DFT results

Calculations on cesium thallium indium oxide (Cs3Tl2InO6) [No. 12] with PBEsol yield an average volume per atom of 17.5 Å3/atom.
Calculations on Mg3ScS4 [Cmmm] with r²SCAN yield an average volume per atom of 17.7 Å3/atom.
Calculations on AlHf2N MAX phase with PBEsol yield an average volume per atom of 15.4 Å3/atom.
With HSE06, we obtain for Ba3Pt3Al2ZnIn3 [Cm] an average volume per atom of 26.9 Å3/atom.
Calculations on Al2SSe2 [Cc] with BEEF-vdW yield an average volume per atom of 25.2 Å3/atom.
With PET-MAD-S 1.6 (machine-learned potential), we obtain for rubidium lithium mercury fluoride (RbLiHgF6) [No. 149] an average volume per atom of 17.4 Å3/atom.
With TM, we obtain for the W-Ru-Pt-Pd compound WRuPtPd [No. 47] an average volume per atom of 14.6 Å3/atom.
Calculations on CaMgAl [Imma] with PBEsol yield an average volume per atom of 23.8 Å3/atom.
With HSE12, we obtain for tantalum carbide (TaC) [No. 189] an average volume per atom of 12.0 Å3/atom. In the lab, TaC (Fm-3m) shows a volume of 11.04 Å³/atom (diffraction).
Calculations on aluminum carbide (Al2C) [No. 164] with MS0 yield an average volume per atom of 15.1 Å3/atom.
Calculations on GaAgCl3Br [No. 1] with PET-OMAD-S (machine-learned potential) yield an average volume per atom of 29.6 Å3/atom.
With vdW-DF-cx, we obtain for VCs2OF5 [No. 107] an average volume per atom of 19.7 Å3/atom.
With MS0, we obtain for Al2Ga2N3P [No. 35] ((001) biaxial strain, ε = +0.5%) an average volume per atom of 13.0 Å3/atom.
With PBEsol, we obtain for CuCeOTe [No. 129] an average volume per atom of 18.7 Å3/atom.
With HSEsol+SOC, we obtain for Cd2SnPbPAs3 [P1] an average volume per atom of 27.4 Å3/atom.
With rev-vdW-DF2, we obtain for alpha-FeSi2 ((001) biaxial strain, ε = -1.6%) an average volume per atom of 12.2 Å3/atom. When unstrained FeSi2 (P4/mmm) is measured, the volume is 12.88 Å³/atom (diffraction).
With rev-vdW-DF2, we obtain for the Mn-Sn compound MnSn2 [No. 140] an average volume per atom of 19.2 Å3/atom. Experimentally, it has a volume of 20.13 Å³/atom (diffraction).
With rev-vdW-DF2, we obtain for niobium tin selenide (Nb2SnSe6) [No. 164] an average volume per atom of 23.9 Å3/atom.
With PBEsol, we obtain for ZnMnSr2O2S2 [No. 8] an average volume per atom of 18.7 Å3/atom.
Calculations on VTaNbC3 [P-3m1] with LDA yield an average volume per atom of 10.1 Å3/atom.
Calculations on CdTe5 [P2/m] with AM05 yield an average volume per atom of 30.5 Å3/atom.
Calculations on the Mo-Pt compound MoPt3 [No. 59] with HISS yield an average volume per atom of 14.8 Å3/atom.
With PET-MAD-S 1.6 (machine-learned potential), we obtain for the Ir-Sn-Pb compound Ir4Sn7Pb [No. 215] an average volume per atom of 21.9 Å3/atom.
Calculations on Al3B2P3Sb2 [No. 160] with PBEsol yield an average volume per atom of 19.5 Å3/atom.